Simulation summary

At the PBE+U level, monoclinic V5Bi3O14 (space group Cm) shows a maximum atom-resolved spin moment of 1.470 Bohr magnetons. In the lab, GaP (F-43m) shows a volume of 20.24 Å³/atom (diffraction). At the PET-OMat-S+D3(BJ) (machine-learned potential) level, gallium(III) phosphide shows a cell volume per atom of 20.2 Å3/atom. According to revPBE, Ca2TiSiO6 (space group Fm-3m) has a theoretical VBM–CBM gap of 2.48 eV. According to CHGNet 0.3.0 (machine-learned potential), spinel tricobalt tetraoxide (under biaxial strain of +1.5% in the (001) plane) has a total energy per atom referenced to zero strain of 1.387 meV/atom and a half-trace of the in-plane stress tensor (compression negative) of 1.642 GPa. According to PET-OMat-S (machine-learned potential), MnNi2 (space group P-3m1) has a B_0 of 178 GPa. At the r2SCAN level, monoclinic CdSn2O3 (space group C2/m) (uniaxial strain ∥ [010]: -1.2%) shows a theoretical E_g (direct) of 1.987 eV. According to r²SCAN+D3(BJ), orthorhombic NbMo3S8 (space group Pmm2) (under +3% shear between [100] and [001]) has an average nearest-neighbor distance of 2.400 Å, a minimum first-shell coordination distance d_min of Mo of 2.397 Å and a maximum distance from Mo to its first-shell neighbors of 2.423 Å. At the LDA level, orthorhombic HfSn2GeO8 (space group Cmm2) (uniaxial [100] strain of +3%, laterally clamped) shows a m_e* of 0.27 m_0.